ZnPtF6 [P-31c, no. 163]
functional: DFT (PBEsol)
mean atomic volume: 12 Å³/atom
observed: ZnPtF6 (R-3): volume 12.37 Å³/atom (diffraction)

Ta8Nb3 [C2/m, no. 12], (001)-plane biaxial strain: -2%
functional: r2SCAN meta-GGA
mean atomic volume: 18 Å³/atom

Ba2FeNbO6 [P4/mmm], P4/mmm order with 67% unlike pairs
functional: r2SCAN meta-GGA
mean atomic volume: 13 Å³/atom

Ni6CuGe [P-6m2, no. 187], +2% axial strain in the [1-100] direction
functional: MACE-MPA-0 (machine-learned potential)
mean atomic volume: 11 Å³/atom

tetragonal copper nitroprusside (FeCuC5N6O), (110)-plane biaxial strain: -0.8%
functional: HSE06 hybrid DFT
mean atomic volume: 20 Å³/atom

VMnAl2 [P4/mmm, no. 123], (001)-plane biaxial strain: -3%
functional: DFT-LDA
mean atomic volume: 13 Å³/atom

Heusler ZrCo2Sn [Fm-3m]
functional: PET-OMat-S (machine-learned potential)
mean atomic volume: 16 Å³/atom
observed: volume 15.13 Å³/atom (diffraction)

InBiSe2 [R3m, no. 160], +1.5% axial strain in the [1-100] direction
functional: rVV10
mean atomic volume: 31 Å³/atom

C6H11AuCl2S3 [P2_12_12_1, no. 19]
functional: r2SCAN+D3(BJ)
remark: doubtful: the cell isn't fully relaxed
mean atomic volume: 12 Å³/atom
observed: volume 12.47 Å³/atom (173 K, diffraction)

Pt2Co2GeSi3 [Pm]
functional: DFT-LDA
mean atomic volume: 13 Å³/atom

CuSc2AlO5 [P3m1, no. 156]
functional: BEEF-vdW
remark: doubtful: it relaxed to a cell whose proportions differ from the given one's by over 8%
mean atomic volume: 13 Å³/atom

Ca4CdSn2 [R-3m, no. 166]
functional: DFT (PBEsol)
mean atomic volume: 30 Å³/atom

Co2Cu3Pt3 [Pm, no. 6]
functional: EAM (force field)
mean atomic volume: 12 Å³/atom

rubidium tetrafluoroaurate(III) [P4/mmm, no. 123], under 5 GPa
functional: DFT-LDA
mean atomic volume: 17 Å³/atom
observed: RbAuF4 (I4/mcm) at ambient pressure: volume 18.86 Å³/atom (diffraction)

Ru3CoAl4 [Cmmm, no. 65]
functional: PET-OMat-S (machine-learned potential)
mean atomic volume: 13 Å³/atom

TiW [Cmmm, no. 65]
functional: MACE-MPA-0 (machine-learned potential)
mean atomic volume: 16 Å³/atom